When the Co-Ru-Ni-Al compound Co2RuNi2Al5 in P4mm is calculated with PBEsol, the mean atomic volume is 11.9 Å³/atom. We ran OFR2 on distrontium iridium tetroxide in I4/mmm and found that its mean atomic volume is 13.8 Å³/atom. Measurements on Sr2IrO4 (I41/acd) find a volume of 13.89 Å³/atom (diffraction). When the lithium manganese oxide Li7Mn5O12 in P2/m is calculated with PBEsol, the mean atomic volume is 8.1 Å³/atom. When CuInSiTe4 in I-4 is calculated with MACE-MPA-0 (machine-learned potential), the mean atomic volume is 32.3 Å³/atom. When the Ti-W-Al compound Ti6W5Al in Immm (ε_[100] = -3%, uniaxial) is calculated with EAM (force field), the mean atomic volume is 16.7 Å³/atom. When the Ni-Pd-In compound NiPdIn2 in Pmmm (ordered variant in Pmmm) is calculated with PBEsol, the mean atomic volume is 16.1 Å³/atom. We ran WC on the sodium copper nitride Na5CuN2 in I4/mmm (ε_[001] = -0.5%, uniaxial) and found that its mean atomic volume is 22.9 Å³/atom. When the Sc-Pt-Ni-Ga compound Sc4PtNi2Ga in R-3m is calculated with PBEsol, the mean atomic volume is 16.6 Å³/atom. We ran PBEsol on LaPd4Si in Cmmm and found that its mean atomic volume is 17.3 Å³/atom. When HfAl2F8 in C2/m is calculated with PBEsol, the mean atomic volume is 13.6 Å³/atom. When AgGaSeSO8 in Cm is calculated with PBEsol, the mean atomic volume is 13.0 Å³/atom. We ran PBEsol on the molybdenum indium carbide Mo2In2C in P63/mmc and found that its mean atomic volume is 16.2 Å³/atom.